DFT results

crystal	symmetry	case	functional	calculated E_g [eV]	measured
ScMoN3	Ama2	-	rev-vdW-DF2	0.67	-
CdZn3SeS3	Amm2	-	DFT (LDA)	1.04	-
AgPtNiZn	I-4m2	lattice parameters set to MgPtNiZn values	AM05	0.00	-
MgPd2Ag	P4/mmm	lattice parameters set to MgPd2Zn values	DFT-HSE06	0.00	-
WPt2	I4/mmm	-	SCAN	0.00	-
WSSe	P-3m1	under biaxial strain of -2.4% in the (0001) plane, other dimensions fixed	MVS	1.07	WSSe (P3m1): optical gap 1.84 eV (film, 1 layer, photoluminescence band centre)
Na3Ba3P2Sb	P-62m	-	DFT-HSE06	1.60	-
Pt3In	Cmmm	-	r²SCAN+SOC	0.00	Pt3In (Cu3Au type, Pm-3m): band gap 0 eV (a metal, no gap)
ordered ZnS0.25Se0.75	P3m1	(0001)-plane biaxial strain: -0.5%	DFT-HSE06	2.45	-
zeta′-Au5Sn	-	-	DFT-HSE06	0.00	band gap 0 eV (a metal, no gap)
rutile magnesium fluoride	P42/mnm	-	rSCAN	8.09	optical gap 11.8 eV (single crystal, approximate one-photon absorption edge)
CsRbLiInH6	P3m1	-1.6% biaxial strain in the (0001) plane	HISS+SOC	3.05	-
In7Zn2	P-31m	lattice parameters set to In7Pb2 values	DFT-HSE06	0.00	-
BaAgP	P63/mmc	-	r²SCAN+D3(BJ)	0.32	-
BaTa2As2O11	R-3m	(11-20)-plane biaxial strain: -1.2%	DFT (LDA)	2.59	-
ScGaAu2O6	P2/m	-	DFT-r2SCAN	1.37	-